First-principles data

Pd10CoNi in I4/mmm by PBEsol → density of electronic states g(E) within roughly 0.4 eV on either side of the Fermi level 1.488 states/eV per atom, near-E$_{F}$ spin polarization -28.80 %, G$_{H}$ 71.86 GPa, Hill-averaged Young's modulus 193.1 GPa, second-order elastic constant C$_{11}$ 264.5 GPa, second-order elastic constant C$_{12}$ 179.0 GPa
tetragonal molybdenum monoboride by r²SCAN → mass per unit volume 8.613 g cm⁻³, mean nearest-neighbor separation 2.089 angstrom, lattice constant a 3.115 angstrom, lattice parameter c 16.97 angstrom, average distance from the Mo site to its 7 nearest neighbors 2.346 angstrom [experiment: density 8.77 g/cm³ (tetragonal, X-ray density), a = 3.11 Å (MoB type)]
cobalt gallium germanide CoGaGe in F-43m, No. 216 by LDA → lowest zone-center optical phonon frequency (negative if imaginary) 192.6 cm-1
TiVCN in P4mm by PBEsol (remark: without LO-TO splitting) → highest Γ-point phonon frequency 693 cm-1
S1 Se5 Zr3 in P3m1, No. 156, at 1 GPa by evGW@r²SCAN → theoretical smallest direct gap 1.842 eV
Ti4AuZn in P4/mmm by r²SCAN → atomic volume 17 Å³ per atom
tetradymite-type Bi$_{2}$Te$_{2}$Se in R-3m, No. 166, +1.5% uniaxial strain along [1-100] by HSE06+D3(BJ) → theoretical smallest direct gap 0.315 eV, ΔE vs. the undeformed cell 1.299 meV atom⁻¹, uniaxial stress σ (positive in tension) 0.921 GPa [experiment: unstrained Bi2Te2Se (kawazulite, rhombohedral tetradymite-type, R-3m): band gap 0.3 eV (single crystal, 295 K, infrared reflectance with Kramers-Kronig analysis)]
Ce2Co2Si3Ge3 in C2 by LDA → formation energy from the elements -0.7 eV per atom
Sc$_{2}$Zr$_{2}$Au intermetallic in I4/mmm, No. 139 by rev-vdW-DF2 → formation energy from the elements -0.3 eV per atom
VWPt₂ in Cmmm, orthorhombic by SevenNet-0 (machine-learned potential) → G$_{H}$ 80.35 GPa, Hill-averaged Young's modulus 221.9 GPa, Poisson's ratio (Voigt–Reuss–Hill average) 0.381, longitudinal wave speed c$_{L}$ in a polycrystal 4.924 km s⁻¹, transverse sound velocity v$_{t}$ of the polycrystalline aggregate 2.158 km s⁻¹, Debye temperature (elastic) 293.9 K
SiO2 in C2 by r²SCAN → lowest zone-center optical phonon frequency (negative if imaginary) 49.07 cm-1, ⟨ε$_{∞}$⟩ 1.976, n$_{avg}$ (long-wavelength limit, mean over directions) 1.406 [experiment: SiO2 (amorphous): electronic permittivity 2.15 (high-frequency dielectric constant), refractive index 1.46 (glass)]
Ba3Si5 in P-62m by r²SCAN → formation energy from the elements -0.5 eV per atom
ScCu4In in F-43m by rMS-RPBEl → formation energy from the elements -0.3 eV per atom
ScIr$_{2}$In intermetallic in Fm-3m, No. 225 by r²SCAN → atomic volume 17 Å³ per atom
Zn$_{2}$GaAl intermetallic in C2/m, No. 12, at 4 GPa by HISS → theoretical energy gap 0.0 eV
Cu2In2Sb in P-3m1 by HSE06 → atomic volume 21 Å³ per atom